According to PBE, NaZnF3 in Pm-3m (remark: without LO-TO splitting) has a highest-frequency Γ mode without LO–TO splitting of 440 cm⁻¹.
At the PET-OMat-S (machine-learned potential) level, tetragonal NbRuN in P4/nmm (remark: without LO-TO splitting) shows a highest-frequency Γ mode without LO–TO splitting of 546 cm⁻¹.
According to LDA, white tin (Sn) (at 2 GPa) (remark: without LO-TO splitting) has a highest-frequency Γ mode without LO–TO splitting of 146 cm⁻¹. When Sn (beta-Sn, body-centred tetragonal, I41/amd) at ambient pressure is measured, the highest zone-centre phonon is 125.1 cm⁻¹ (300 K, Raman scattering).
According to PET-OMAD-S (machine-learned potential), tetragonal SrZnSbF in P4/nmm (remark: without LO-TO splitting) has a highest-frequency Γ mode without LO–TO splitting of 254 cm⁻¹.
According to SevenNet-l3i5 (machine-learned potential), monoclinic NbMo3 in P2/m (remark: without LO-TO splitting) has a highest-frequency Γ mode without LO–TO splitting of 231 cm⁻¹.
According to PBEsol, B1 ZnO (remark: without LO-TO splitting) has a highest-frequency Γ mode without LO–TO splitting of 236 cm⁻¹. Experimentally, ZnO (P63mc) has a highest zone-centre phonon of 552 cm⁻¹ (the silent B1 mode, at 10 K, by inelastic neutron scattering, on a single crystal).
At the PBEsol level, AgMo in Cmme (remark: without LO-TO splitting) shows a highest-frequency Γ mode without LO–TO splitting of 221 cm⁻¹.
According to PBEsol, tetragonal Pt2CuAg in P4/mmm (remark: without LO-TO splitting) has a highest-frequency Γ mode without LO–TO splitting of 215 cm⁻¹.
According to PET-OMAD-S (machine-learned potential), KI in Fm-3m (on the lattice of RbI) (remark: without LO-TO splitting) has a highest-frequency Γ mode without LO–TO splitting of 65 cm⁻¹. Measurements on KI (Fm-3m) find a highest zone-centre phonon of 101 cm⁻¹ (film, far-infrared transmission).
At the PBE+D3(BJ) level, 2H-SnS2 in P-3m1 (+0.5% biaxial strain in the (0001) plane) (remark: without LO-TO splitting) shows a highest-frequency Γ mode without LO–TO splitting of 329 cm⁻¹. In experiments on unstrained SnS2 (P-3m1), the highest zone-centre phonon is 339 cm⁻¹ (single crystal, room-temperature far-infrared reflectivity).
According to PBEsol, trigonal Zr2NbCN2 in P3m1 (remark: without LO-TO splitting) has a highest-frequency Γ mode without LO–TO splitting of 614 cm⁻¹.
According to PET-MAD-S 1.6 (machine-learned potential), hexagonal Na3P in P63/mmc (+2% biaxial strain in the (0001) plane, other dimensions held) (remark: without LO-TO splitting) has a highest-frequency Γ mode without LO–TO splitting of 230 cm⁻¹.